Simulation summary

PBEsol predicts that rhombohedral SrB2PbO6 in R-3 has a hole effective mass (harmonic mean over directions) of 2.325 m0. r2SCAN predicts that rhombohedral Ga4SbBi3 in R3m has an electronic density of states near the Fermi level (within about 0.2 eV) of 0.047 states/eV per atom. HSE06+D3 predicts that trigonal ordered Ga0.625Al0.375Te0.125Se0.875 in P3m1 (at 3 gigapascals) has a calculated electronic band gap of 0.92 eV. As measured, Fe (Im-3m) has an ordered moment of 2.18 μB (for Fe, net of 3d and 4s parts, neutron diffraction). WC predicts that alpha-Fe has an electronic density of states near the Fermi level (within about 0.2 eV) of 0.947 states/eV per atom, an avg. Fermi velocity v_F of 4.265 10⁵ m/s, a spin polarization ratio near the Fermi energy of 42.35 % and a maximum atom-resolved spin moment of 2.098 Bohr magnetons. MACE-MPA-0 (machine-learned potential) predicts that ZrNbSi4C6 in Pmm2 has a ΔE_f of -0.12 eV atom⁻¹. LDA predicts that orthorhombic Co4IrPtNi2Al8 in Fmm2 (remark: doubtful: it includes the strain energy of another functional's geometry) has a ΔE_f of -0.70 eV atom⁻¹. TM gives cubic LiRuNiGa in F-43m a ΔE_f of -0.16 eV atom⁻¹. LAK gives cubic CaWF6 in Fm-3m a calculated electronic band gap of 0.00 eV. PBEsol predicts that tetragonal Cs2SnClBr5 in I4mm (remark: without LO-TO splitting) has a highest-frequency Γ mode without LO–TO splitting of 270 cm-1. As measured, Ba2IrO4 (I4/mmm) has an ordered moment of 0.34 μB (for Ir, muon spin rotation). vdW-DF-cx gives monoclinic Ba2IrO4 in P2/m an electronic density of states near the Fermi level (within about 0.2 eV) of 0.655 states/eV per atom, a spin polarization ratio near the Fermi energy of -36.71 % and a maximum atom-resolved spin moment of 0.334 Bohr magnetons. r2SCAN predicts that tetragonal ZrCoZn5 in P4/mmm has an electronic density of states near the Fermi level (within about 0.2 eV) of 0.598 states/eV per atom. Experiment gives unstrained BaZrO3 (cubic perovskite, Pm-3m) a smallest direct gap of 5.3 eV (Γ-Γ). vdW-DF3-opt1 predicts that tetragonal BaZrO3 in I4/mcm (under +6.75% shear between [110] and [001]) has a calculated E_g^dir of 2.908 eV. WC gives hexagonal RbTlSc2Se4 in P-6m2 (remark: doubtful: it includes the strain energy of another functional's geometry) a ΔE_f of -1.43 eV atom⁻¹. PBE0 predicts that LiCd2InSe4 in I-42m (+3% biaxial strain in the (001) plane, other dimensions held) has a calculated electronic band gap of 2.52 eV. PBEsol+DMFT predicts that tetragonal CoPt4 in I4/mmm (-0.8% equibiaxial strain in (001)) has a largest persistent d-electron local moment in the paramagnet of 1.346 Bohr magnetons, a maximum short-time (τ = 0) d-shell moment of 1.817 Bohr magnetons and a quasiparticle mass renormalisation of 2.071. HSE06 predicts that tetragonal Y2Pt2In in P4/mbm (-1.5% equibiaxial strain in (001)) has an average volume per atom of 21.7 Å3/atom. PBEsol gives cubic MgTaCo2 in Fm-3m (fixed MgTaRu2 cell) an elastic constant C12 of 65.95 GPa, an elastic constant C44 of 64.51 GPa, a maximum atom-resolved spin moment of 0.655 Bohr magnetons, a ν_H of 0.253, a v_L (polycrystal) of 4.597 km/s and a shear sound speed (polycrystalline) of 2.644 km/s. HSE06+D3 gives monoclinic ordered Sn0.75Si0.25SSe in P2/m (+1.5% equibiaxial strain in (100)) a longest S bond length in the first coordination shell of 2.584 Å and an out-of-plane strain ε_⊥ for the (100) orientation of -1.146 %. r2SCAN gives rhombohedral Ga7N2As3Sb2 in R3m (at 0.5 gigapascals) an electronic density of states near the Fermi level (within about 0.4 eV) of 0.121 states/eV per atom. r2SCAN gives trigonal La3LuSc2O9 in P3m1 an average volume per atom of 14.0 Å3/atom. optPBE-vdW gives Ru3CoCu6Al2 in Cm an electronic density of states near the Fermi level (within about 0.4 eV) of 0.702 states/eV per atom, a spin polarization ratio near the Fermi energy of -21.15 % and a maximum atom-resolved spin moment of 1.573 Bohr magnetons. r2SCAN predicts that monoclinic Sn4PbHgSe6 in C2/m has an average volume per atom of 27.0 Å3/atom. vdW-DF gives hexagonal CrP2 in P-6m2 a G_VRH of 67.63 GPa, a Young's modulus E in the Hill approximation of 170.3 GPa, an elastic constant C11 of 157.7 GPa, an elastic constant C12 of 76.61 GPa, an elastic constant C13 of 65.37 GPa and an elastic constant C33 of 398.5 GPa. In experiments on unstrained ZnSe (zincblende, F-43m), the band gap is 2.82 eV (0 K). HSE06 predicts that ZnSe in P63mc (on the lattice of ZnS) has a calculated E_g^dir of 3.035 eV.